First-principles data

tetragonal TiNbCu$_{4}$Al$_{2}$ in P4/mmm (2/2 superlattice) was studied in GGA-PBEsol, where its density of states within about 0.4 eV of the Fermi level equals 0.603 states/eV per atom, its spin polarisation near the Fermi level equals 0.95 % and its largest spin moment on one atom equals 0.418 μB.

Within WC, orthorhombic NbWC$_{2}$ in Pmm2 (1/1 superlattice) is found to have a density of states within about 0.4 eV of the Fermi level of 0.582 states/eV per atom.

HfTiAg2 in P21/m (2 + 2 superlattice) was studied in GGA-PBEsol (remark: doubtful: the average over energy may be far from the value at the Fermi level itself, and can even change the other way), where its density of states within about 0.4 eV of the Fermi level equals 0.525 states/eV per atom.

WNi2 in Cmcm was studied in WC, where its density of states within about 0.4 eV of the Fermi level equals 0.696 states/eV per atom.

Within SCAN+rVV10, rhombohedral ZnAsP in R3m is found to have a density of states within about 0.4 eV of the Fermi level of 0.303 states/eV per atom.

MnFeCo in Cmmm (1 + 1 superlattice) was studied in DFT-LDA, where its density of states within about 0.4 eV of the Fermi level equals 1.396 states/eV per atom, its spin polarisation near the Fermi level equals 9.42 % and its largest spin moment on one atom equals 2.393 μB.

Within GGA-PBEsol, trigonal NaTiS$_{2}$ (sodium titanium disulfide) in P-3m1 is found to have a density of states within about 0.4 eV of the Fermi level of 0.515 states/eV per atom.

Within rev-vdW-DF2, monoclinic NbSeS in C2/m is found to have a density of states within about 0.4 eV of the Fermi level of 0.542 states/eV per atom.

Within GGA-PBEsol, hexagonal MnCoGe in P6$_{3}$/mmc is found to have a density of states within about 0.4 eV of the Fermi level of 0.791 states/eV per atom, a spin polarisation near the Fermi level of -11.56 %, a largest spin moment on one atom of 2.494 μB, a magnetocrystalline anisotropy per volume (positive for an easy axis) of -0.313 MJ/m³ and an orbital moment of the most magnetic element of 0.014 μB. Measurements on it find an ordered moment of 2.4 μB (hexagonal Ni2In-type, for Mn, NMR).

cubic Hf$_{2}$C in Fd-3m was studied in r²SCAN, where its density of states within about 0.4 eV of the Fermi level equals 0.366 states/eV per atom.

Within HSE, Ti6GeSb in C2/m (2 + 2 superlattice) is found to have a density of states within about 0.4 eV of the Fermi level of 0.643 states/eV per atom.

Within GGA-PBEsol, orthorhombic TbYCuInC in Pmmm (1/1 superlattice) is found to have a density of states within about 0.4 eV of the Fermi level of 1.790 states/eV per atom, a spin polarisation near the Fermi level of -60.85 % and a largest spin moment on one atom of 5.884 μB.

Y2SnGe in C2/m (2 + 2 superlattice) was studied in DFT-LDA, where its density of states within about 0.4 eV of the Fermi level equals 0.540 states/eV per atom.

orthorhombic PdSn was studied in HSEsol+SOC, where its density of states within about 0.4 eV of the Fermi level equals 0.221 states/eV per atom.

Within GGA-PBEsol, hexagonal Sn (elemental tin) in P6/mmm is found to have a density of states within about 0.4 eV of the Fermi level of 0.479 states/eV per atom.

orthorhombic In$_{2}$Ag$_{3}$Au$_{3}$Sb$_{2}$ in Pmm2 (1/1 superlattice) was studied in TM, where its density of states within about 0.4 eV of the Fermi level equals 0.370 states/eV per atom.

Hf2TaWSi2 in Pmn21 (2 + 2 superlattice) was studied in AM05, where its density of states within about 0.4 eV of the Fermi level equals 0.267 states/eV per atom.

Within rSCAN, monoclinic NiSnBiSb in Pm (1/1 superlattice) is found to have a density of states within about 0.4 eV of the Fermi level of 0.575 states/eV per atom.

monoclinic Ti$_{2}$AgAu in P2/m (4/4 superlattice) was studied in HSE, where its density of states within about 0.4 eV of the Fermi level equals 0.516 states/eV per atom, its spin polarisation near the Fermi level equals -0.18 % and its largest spin moment on one atom equals 1.331 μB.

Heusler TiCo$_{2}$Sn was studied in r²SCAN, where its density of states within about 0.4 eV of the Fermi level equals 0.250 states/eV per atom, its spin polarisation near the Fermi level equals 73.75 % and its largest spin moment on one atom equals 1.242 μB. In experiments on it, the ordered moment is 1.03 μB (for Co, Moment per Co).

tetragonal Nb$_{2}$Pd in I4/mcm was studied in GGA-PBEsol, where its density of states within about 0.4 eV of the Fermi level equals 1.021 states/eV per atom.

Within r²SCAN, CaPdAlSi in R3m is found to have a density of states within about 0.4 eV of the Fermi level of 0.424 states/eV per atom.

trigonal ordered TiSe$_{0.5}$S$_{0.5}$ in P-3m1 (2/2 superlattice) was studied in r²SCAN, where its density of states within about 0.4 eV of the Fermi level equals 0.655 states/eV per atom.

ZrTaV2GeSi in P4mm (1 + 1 superlattice) was studied in r²SCAN, where its density of states within about 0.4 eV of the Fermi level equals 0.436 states/eV per atom.